First-principles data

Ti₃Co₆Ge₂As (space group I4/mmm) by r²SCAN -> volume 12 Å³ per atom
Ca₄P₂Te (space group R3̄m) by r2SCAN+rVV10 -> volume 28 Å³ per atom
CaIn₂Te₄ (space group I4̄) by r²SCAN -> volume 40 Å³ per atom
HgIn2Te2 (space group R-3m) by r2SCAN+rVV10 -> volume 37 Å³ per atom
CaPm₄S₄ (space group P3m1) by r2SCAN+rVV10 -> volume 25 Å³ per atom
ScSbO₄ (space group I4̄m2) by HSE -> volume 13 Å³ per atom
uranium nitride bromide (space group P6₃/mmc) by r2SCAN+rVV10 -> volume 20 Å³ per atom [experiment: UNBr (P4/nmm): volume 20.61 Å³/atom (diffraction)]
LiFeSi₂O₆ (space group P2₁) by r2SCAN+U -> volume 26 Å³ per atom [experiment: LiFeSi2O6 (C2/c): volume 10.40 Å³/atom (diffraction)]
Rb₃Sr₂Gd₃O₈ (space group R3̄m) by GGA-PBE -> volume 18 Å³ per atom
Rb₂LiAlF₆ (space group R3) by r²SCAN -> volume 16 Å³ per atom
VMnP₂ (space group Pmc2₁) by r²SCAN -> volume 14 Å³ per atom
barium tungstate (space group P4/nbm) by GGA-PBEsol -> volume 16 Å³ per atom
AgCrP₂Se₆ (space group Fdd2) by GGA-PBE -> volume 24 Å³ per atom
Ru3RhGe4 (space group R3) by r²SCAN -> volume 14 Å³ per atom
Bi4Th3O11I2 (space group Cm) by r2SCAN+rVV10 -> volume 18 Å³ per atom
K₂NiSb₂ (space group Cmcm) by r²SCAN -> volume 31 Å³ per atom
Lu3Cu3Sb4 (space group I-43d) by r²SCAN -> volume 21 Å³ per atom
Bi4Si3O12 (space group I-43m), no spin by r²SCAN -> volume 13 Å³ per atom [experiment: Bi4Si3O12 (I-43d): volume 14.38 Å³/atom (diffraction)]
CsCaLaTe₃ (space group Cmcm) by GGA-PBE -> volume 45 Å³ per atom
Ta₁₄Re₂PdSe₂ (space group I4/mmm) by r²SCAN -> volume 18 Å³ per atom
iron dititanate (space group Cc) by r2SCAN+U -> volume 11 Å³ per atom [experiment: FeTi2O5 (Cmcm): volume 11.62 Å³/atom (diffraction)]
niobium by GGA-PBE -> volume 18 Å³ per atom [experiment: volume 18.07 Å³/atom (diffraction)]
tantalum oxynitride (space group Pmn2₁) by r²SCAN -> volume 12 Å³ per atom [experiment: TaON (P21/c): volume 10.66 Å³/atom (diffraction)]
ThIr₂P₂ (space group P4/nmm) by GGA-PBEsol -> volume 16 Å³ per atom
SiHBr3·H2O (space group P1) by rev-vdW-DF2 -> volume 19 Å³ per atom
GdPd₂Au₂ (space group Cmmm) by r²SCAN -> volume 18 Å³ per atom
MoReCl₇ (space group P2₁/c) by r2SCAN+U+rVV10 -> volume 24 Å³ per atom
KSO₄ (space group P1̄) by r2SCAN+rVV10 -> volume 14 Å³ per atom [experiment: volume 14.60 Å³/atom (diffraction)]
K₂LiFe₃Se₄ (space group C2/c) by r²SCAN -> volume 22 Å³ per atom
WFeAl₄ (space group F222) by r²SCAN -> volume 14 Å³ per atom
Ti₂SeS₂ (space group Immm) by r²SCAN -> volume 19 Å³ per atom
Ni₅V₂O₁₀F₂ (space group P1̄) by r2SCAN+rVV10 -> volume 11 Å³ per atom